DFT results

cubic cobalt ferrite (Fd-3m) by DFT-PBEsol → cell volume per atom 9.2 A^3/atom
Ni4SiGeO8 (F-43m) by PET-OMat-S (machine-learned potential) → cell volume per atom 9.9 A^3/atom
β-ruthenium tetraphosphide (P-1) by PET-MAD-S 1.6 (machine-learned potential) → cell volume per atom 15.8 A^3/atom [measured: volume 15.44 Å³/atom (diffraction)]
cubic Ag8S3O (F-43m) by SevenNet-l3i5+D3(BJ) (machine-learned potential) → cell volume per atom 24.0 A^3/atom
trigonal WMo2 (P-3m1) by EAM (force field) → cell volume per atom 15.8 A^3/atom
trigonal CaZn2AsBi (P3m1) by PET-OMat-S (machine-learned potential) → cell volume per atom 24.8 A^3/atom
trigonal MgZnSe2 (P3m1) by PET-OMat-S (machine-learned potential) → cell volume per atom 25.3 A^3/atom
B2 TiRu (Pm-3m) by PET-MAD-S 1.6 (machine-learned potential) → cell volume per atom 14.5 A^3/atom [measured: volume 14.47 Å³/atom (diffraction)]
trigonal Co2NiSi6 (P-3m1) by PET-MAD-S 1.6 (machine-learned potential) → cell volume per atom 12.6 A^3/atom
TaVTi2O8 (Immm) by BLYP → cell volume per atom 11.2 A^3/atom
monoclinic Zr4AgCu (C2/m) by DFT-PBEsol → cell volume per atom 19.7 A^3/atom
Al2NP (R3m) by DFT-PBEsol → cell volume per atom 14.9 A^3/atom
monoclinic copper germanium selenide (Cc) by MACE-MPA-0+D3(BJ) (machine-learned potential) → cell volume per atom 21.2 A^3/atom [measured: volume 21.48 Å³/atom (293 K, diffraction)]
beta-Ge3N4 (P63/m) by DFT-PBEsol → cell volume per atom 12.4 A^3/atom
InGa3Se4 (Cm) by PET-OMat-S+D3(BJ) (machine-learned potential) → cell volume per atom 25.7 A^3/atom
tetragonal TiSnO4 (I-4m2) by DFT-PBE → cell volume per atom 13.0 A^3/atom
monoclinic Mg6ZnCdO8 (Cm) by DFT-PBEsol → cell volume per atom 12.4 A^3/atom
trigonal CoIr2Al3 (P-3m1) by MACE-MPA-0 (machine-learned potential) → cell volume per atom 13.1 A^3/atom
tetragonal TiAuAg2 (P4/mmm) by EAM (force field) → cell volume per atom 17.5 A^3/atom
Ti5NiBPbSi (Pm) by MACE-MPA-0 (machine-learned potential) → cell volume per atom 15.2 A^3/atom
CoCu3 (C2/c) by MEAM (force field) → cell volume per atom 11.8 A^3/atom
monoclinic InGaSe2 (Pm) by PET-OMat-S+D3(BJ) (machine-learned potential) → cell volume per atom 27.0 A^3/atom
orthorhombic Si4SnGe3 (Fmm2) by GFN1-xTB (tight binding) → cell volume per atom 23.8 A^3/atom
Pt9Ga2Sn (P-3m1) by DFT-PBEsol → cell volume per atom 15.2 A^3/atom